Computed values

| crystal | space group | case | measured | functional | remark | result |
|---|---|---|---|---|---|---|
| Mn1 Ni5 | P-62m | -2.25% (0001) biaxial strain, out-of-plane dimension fixed | - | mBEEF | - | density of states within about 0.2 eV of the Fermi level 0.747 states/eV per atom; spin polarisation near the Fermi level -60.72 %; largest spin moment on one atom 3.496 μB |
| WC-type TaC | P-6m2 | - | - | DFT (LDA) | - | density of states within about 0.2 eV of the Fermi level 0.790 states/eV per atom; mean Fermi velocity 3.834 10⁵ m/s |
| Ti2Zr2O | P4/mmm | +1.6% biaxial strain in the (110) plane, other dimensions held | - | DFT-PBEsol | - | density of states within about 0.2 eV of the Fermi level 1.103 states/eV per atom; energy relative to the unstrained cell 8.026 meV/atom; mean in-plane stress, positive in tension 5.087 GPa |
| Cu3 Mo1 Te4 | P-43m | - | - | DFT (LDA) | - | density of states within about 0.2 eV of the Fermi level 0.774 states/eV per atom |
| Ir1 Rh1 Sr2 Zn4 | Amm2 | +1.12% [001]/[100] shear strain | - | DFT-PBEsol | - | density of states within about 0.2 eV of the Fermi level 0.517 states/eV per atom; energy relative to the unstrained cell 0.124 meV/atom; shear stress 0.175 GPa |
| CsCl-type TiRu | - | - | - | DFT (r2SCAN) | - | density of states within about 0.2 eV of the Fermi level 0.222 states/eV per atom; mean Fermi velocity 7.463 10⁵ m/s |
| B3 In1 P4 | P3m1 | - | - | r2SCAN+rVV10 | - | density of states within about 0.2 eV of the Fermi level 0.160 states/eV per atom |
| UGe2 | Cmmm | +3% biaxial strain in the (100) plane | unstrained UGe2 (orthorhombic, Cmmm): ordered moment 1.48 μB (for U) | hybrid DFT (HSE06) | - | density of states within about 0.2 eV of the Fermi level 0.411 states/eV per atom; spin polarisation near the Fermi level 2.15 %; largest spin moment on one atom 1.800 μB |
| B1 Rh2 | Pnnm | pressurized to 4 GPa | - | DFT-PBEsol | - | density of states within about 0.2 eV of the Fermi level 0.857 states/eV per atom |
| Bi1 In4 S3 | I4/mmm | pressurized to 6 GPa | - | DFT (LDA) | - | density of states within about 0.2 eV of the Fermi level 0.347 states/eV per atom |
| Au4 In1 | Imma | at the lattice parameters of Pt4In | - | hybrid DFT (HSE06) | doubtful | density of states within about 0.2 eV of the Fermi level 0.260 states/eV per atom |
| Ga5 Ni1 Sc1 | P4/mmm | - | - | DFT-PBEsol | - | density of states within about 0.2 eV of the Fermi level 0.355 states/eV per atom; shear modulus (Hill average) 48.54 GPa; Young's modulus (Hill average) 124.8 GPa; elastic constant C11 189.3 GPa; elastic constant C12 31.09 GPa; elastic constant C13 64.79 GPa |
| Co1 Cu1 | Cmmm | pressurized to 2 GPa | - | DFT-PBEsol | - | density of states within about 0.2 eV of the Fermi level 1.019 states/eV per atom; mean Fermi velocity 3.145 10⁵ m/s; spin polarisation near the Fermi level -66.45 %; largest spin moment on one atom 1.530 μB; enthalpy relative to the P3m1 structure 140.1 meV/atom |
| Gd1 O3 Ti1 | P6_3/mmc | - | - | DFT (r2SCAN) | - | density of states within about 0.2 eV of the Fermi level 0.513 states/eV per atom; spin polarisation near the Fermi level 41.16 %; largest spin moment on one atom 6.736 μB |
| Al1 Ge1 Sb1 | P-3m1 | - | - | BLYP | - | density of states within about 0.2 eV of the Fermi level 0.098 states/eV per atom |
| ordered Mo0.125W0.875 | P4/mmm | - | - | LDA (VWN) | - | density of states within about 0.2 eV of the Fermi level 0.534 states/eV per atom |
| Ni3 Sb2 | Ibam | - | - | HISS | - | density of states within about 0.2 eV of the Fermi level 0.302 states/eV per atom |
| Cu1 Ga1 Mg4 | I422 | - | - | DFT (LDA) | - | density of states within about 0.2 eV of the Fermi level 0.363 states/eV per atom |
| LaPt3Ge | P4mm | - | - | HISS | - | density of states within about 0.2 eV of the Fermi level 0.488 states/eV per atom; shear modulus (Hill average) 61.23 GPa; Young's modulus (Hill average) 161.2 GPa; elastic constant C11 215.2 GPa; elastic constant C12 94.35 GPa; elastic constant C13 117.0 GPa |
| Ag7Cu | Cmmm | - | - | DFT-PBEsol | - | density of states within about 0.2 eV of the Fermi level 0.247 states/eV per atom |
| Li1 Pt5 | P4/mmm | - | - | LDA (VWN) | - | density of states within about 0.2 eV of the Fermi level 1.386 states/eV per atom |
| In2 Pd4 Zr3 | P-3m1 | pressurized to 3 GPa | - | MS1 | - | density of states within about 0.2 eV of the Fermi level 0.506 states/eV per atom |
| TaTiW4 | C2/m | +1.6% uniaxial strain along [010], other dimensions held | - | DFT (r2SCAN) | - | density of states within about 0.2 eV of the Fermi level 0.694 states/eV per atom; energy relative to the unstrained cell 5.100 meV/atom; uniaxial stress, positive in tension 6.300 GPa |
| FeCu3 | I4/mmm | - | - | HSE03 | - | density of states within about 0.2 eV of the Fermi level 0.206 states/eV per atom; spin polarisation near the Fermi level 17.90 %; largest spin moment on one atom 3.474 μB |